Simulation summary

With r2SCAN0, we obtain for Mg3Al2N4 (C2/c) (+2.4% uniaxial strain along [100]) a computed smallest direct gap of 5.206 eV.

Calculations on CaSO₄ (calcium sulphate) (F-43m, cubic) (-0.5% [001] uniaxial strain) with HSE06@PBE yield a computed smallest direct gap of 6.684 eV.

With SCAN, we obtain for MgLaLuO₄ (I4mm, tetragonal) a computed smallest direct gap of 3.447 eV.

With DFT-PBEsol, we obtain for Mg₄Zn₃O₇ (R-3m, rhombohedral) a computed smallest direct gap of 2.737 eV.

With PW91, we obtain for SrBr₂ (strontium bromide) (Fm-3m, cubic) (lattice parameters set to SrCl₂ values) a computed smallest direct gap of 4.777 eV.

Calculations on AsI₃ (arsenic(III) iodide) (P6₃, hexagonal) with r2SCAN+D3(BJ) yield a computed smallest direct gap of 2.256 eV.

With revTPSS, we obtain for ordered Mg₀.₅Cd₀.₅F₂ (Cmmm, orthorhombic) (under biaxial strain of +1% in the (001) plane) a computed smallest direct gap of 4.546 eV.

With SCAN, we obtain for ordered Ga₁.₅Al₀.₅O₃ (R3, rhombohedral) a computed smallest direct gap of 3.786 eV. Experimentally, Ga1.5Al0.5O3 (alloy, monoclinic beta, C2/m) has a band gap of 5.15 eV (film, XPS energy loss onset).

Calculations on H2CdO2 (P-3m1) with DFT-HSE06 yield a computed smallest direct gap of 3.730 eV.

With HSE06@PBE, we obtain for CdHgCa2S4 (P3m1) a computed smallest direct gap of 1.714 eV.

With DFT-PBE, we obtain for Zn₂GaAl₃O₈ (Cm, monoclinic) (lattice parameters set to Zn₂InAl₃O₈ values) a computed smallest direct gap of 2.021 eV.

Calculations on ordered AlSb₀.₇₅P₀.₂₅ (P-43m, cubic) (under biaxial strain of -3% in the (001) plane) with HSE06@PBE yield a computed smallest direct gap of 1.261 eV.

With rSCAN, we obtain for ZnHgTe2 (P-4m2) (+1% biaxial strain in the (001) plane) a computed smallest direct gap of 0.532 eV.

Calculations on MoSSe (P6₃mc, hexagonal) (-0.8% [1-100] uniaxial strain) with GW (G₀W₀@PBE) (remark: doubtful) yield a computed smallest direct gap of 1.415 eV.

With PBE0@PBE, we obtain for GeSi3O8 (P3) (+2.4% biaxial strain in the (0001) plane) a computed smallest direct gap of 7.370 eV.

With DFT-PBE, we obtain for Al₃V₃N₈ (R-3m, rhombohedral) (under biaxial strain of -4.5% in the (0001) plane, other dimensions fixed) a computed smallest direct gap of 0.376 eV.